We ran BEEF-vdW on La₂Ru₄Si₃GeN₂ (space group Amm2, No. 38) and found that its average volume per atom is 16.7 Å^3/atom.
When LuHAt₂ (space group P6₃/mmc, No. 194) (at 2 gigapascals) is calculated with HSE06+D3, the average volume per atom is 25.6 Å^3/atom.
When HfCo₂Si₂ (space group I4/mmm, No. 139) is calculated with MS0, the average volume per atom is 12.9 Å^3/atom.
When SbF₃ (space group Cmcm, No. 63) is calculated with DFT-LDA (remark: doubtful: it relaxed to a cell whose proportions differ from the given one's by over 8%), the average volume per atom is 13.1 Å^3/atom. Measurements on SbF3 (Ama2) find a volume of 16.76 Å³/atom (diffraction).
We ran r2SCAN+SOC on TaNbSi₃C₅ (space group P3m1, No. 156) (at 3 gigapascals) and found that its average volume per atom is 11.7 Å^3/atom.
We ran WC on Cd₂Sn₂AsP₃ (space group C2, No. 5) and found that its average volume per atom is 25.7 Å^3/atom.
We ran DFT (PBEsol) on CaNiAlSi2 (space group I-4m2) and found that its average volume per atom is 16.1 Å^3/atom.
When PtGe2 (space group Pnnm) is calculated with r2SCAN meta-GGA, the average volume per atom is 17.7 Å^3/atom. When it is measured, the volume is 17.39 Å³/atom (diffraction).
We ran DFT-LDA on PdSbAs (space group Pmn21) and found that its average volume per atom is 20.5 Å^3/atom.
When Ti₅Ir (space group P4/mmm, No. 123) is calculated with HSE06 hybrid DFT, the average volume per atom is 16.4 Å^3/atom.
We ran vdW-DF3-opt1 on VTa₂ (space group I4/mmm, No. 139) and found that its average volume per atom is 16.2 Å^3/atom.
We ran SG4 on FrScS2 (space group P63/mmc) and found that its average volume per atom is 25.5 Å^3/atom.